Calculated properties

r²SCAN run on tetragonal MgV2O4 (I41/amd), vanadium-site aluminum (Al_V), 1/8 substitution (remark: doubtful: the reference from which the result counts may be unsound) finished: relative change in mean atomic volume = -0.626 %
GGA-PBEsol run on orthorhombic Li5NBr2 (Immm), (010) slab, 12.0 Å thick layer finished: average distance from each atom to its closest neighbor = 2.049 angstrom, film thickness measured between the outermost atomic centers = 10.80 angstrom, shortest interatomic contact = 1.850 angstrom
PET-OMat-S (machine-learned potential) run on orthorhombic CaMg5Ag2 (Immm), (100) slab, 5.4 Å thick layer finished: surface energy σ = 0.68 J m⁻²
SCAN run on CsKS (Pnma) finished: median energy of optical excitations = 6.457 eV
MACE-MPA-0 (machine-learned potential) run on tetragonal Sc4ZrNi5 (P4/mmm) finished: bulk modulus = 108 GPa
PET-MAD-S 1.6 (machine-learned potential) run on K4MgCdSn2 (P-6m2) finished: stiffness matrix element C44 = 11.33 GPa, VRH Poisson's ratio = 0.173, speed of sound (longitudinal, polycrystalline) = 3.162 km s⁻¹, shear sound speed (polycrystalline) = 1.988 km s⁻¹, Debye temperature from elastic constants = 197.3 K
r2SCAN+rVV10 run on AgAlO2 (P63/mmc), Se substituting for Al, 1 in 8 finished: substitutional energy = 10.18 eV
GGA-PBEsol run on tetragonal LaVO4 (I41/amd) finished: length of lattice vector a = 7.432 angstrom, c-axis length = 6.488 angstrom; vs lab value: a = 7.457, c = 6.548 Å (powder)
BEEF-vdW run on tetragonal Ti2Pt2NiCuAl2 (P-4m2), copper-site manganese (Mn_Cu), 1/4 substitution (remark: doubtful: it includes the strain energy of another functional's geometry) finished: substitutional energy = -0.18 eV
HSE run on monoclinic Eu2CN2Cl2 (C2/m), (100) slab, 4.7 Å thick layer finished: VBM depth below vacuum = 4.00 eV
r²SCAN run on tetragonal Al2SiSe (I-42d) finished: bulk modulus = 66 GPa
HSE run on cubic SrPdAg4 (F-43m), strontium-site lanthanum (La_Sr), 1/4 substitution (remark: doubtful: the average over energy may be far from the value at the Fermi level itself, and can even change the other way) finished: density of states within about 0.4 eV of the Fermi energy = 0.283 states/eV per atom
GGA-PBEsol run on monoclinic Na2Cu2ZrS4 (C2/m), (001) slab, 6.5 Å thick layer finished: WF = 2.58 eV
GGA-PBEsol run on LaIrSn3, (100) film, about 10 Å thick (on the ordered crystal's own axes), with Ge for the outermost Sn finished: average distance from each atom to its closest neighbor = 2.661 angstrom, thickness excluding van der Waals radii = 7.265 angstrom, distance from a substituted site to the nearest host atom in the film = 2.366 angstrom
vdW-DF3-opt2 run on La7Pt2Te2 (Imm2), Sr substituting for La (3-fold site), 1 in 21 finished: density of states within about 0.4 eV of the Fermi energy = 1.060 states/eV per atom
GGA-PBEsol run on monoclinic Be2Si2SbAs3 (C2) finished: median energy of optical excitations = 3.962 eV
MACE-MPA-0 (machine-learned potential) run on hexagonal Hf2Co12P7 (P-6), neutral missing phosphorus atom (v_P) (site 1 of 3), 42-atom supercell, referenced to the pure elements finished: energy of formation = 2.88 eV
GGA-PBEsol run on monoclinic SnGe2Si4C3 (Cm) finished: enthalpy of formation = 0.26 eV atom⁻¹
GGA-PBEsol run on rhombohedral Sc8Bi3AsTe4 (R-3m), neutral missing bismuth atom (v_Bi), 32-atom supercell, referenced to the pure elements finished: energy of formation = 2.62 eV
r²SCAN run on monoclinic RuNiGeSi (P21) finished: volume = 12.7 Å^3/atom
HSE run on tetragonal MgGeP2 (I-42d), magnesium-site indium (In_Mg), 1/10 substitution (remark: doubtful: it includes the strain energy of another functional's geometry) finished: substitutional energy = 1.97 eV
SCAN0 run on β-Sr2SiO4 (P21/c), oxygen-site hydrogen (H_O) (site 3 of 4), 1/16 substitution finished: calculated maximum gap around the Fermi energy = 3.881 eV, calculated energy gap between occupied and unoccupied states = 3.006 eV, total magnetic moment per cell = 1 μB, largest atomic spin magnetic moment = 0.131 μB
r²SCAN run on Ga3AlNP3 (R3m) finished: length of lattice vector a = 3.706 angstrom, c-axis length = 37.04 angstrom
r2SCAN+D3(BJ) run on Ga3AlTeSe3 (P3m1), neutral Al vacancy (next to 1 Ga and 3 Te), 64-atom cell (remark: doubtful: the moment doesn't fit the electron count, so bands are partly filled on this k-mesh) finished: total magnetic moment per cell = 0.556 μB, largest atomic spin magnetic moment = 0.109 μB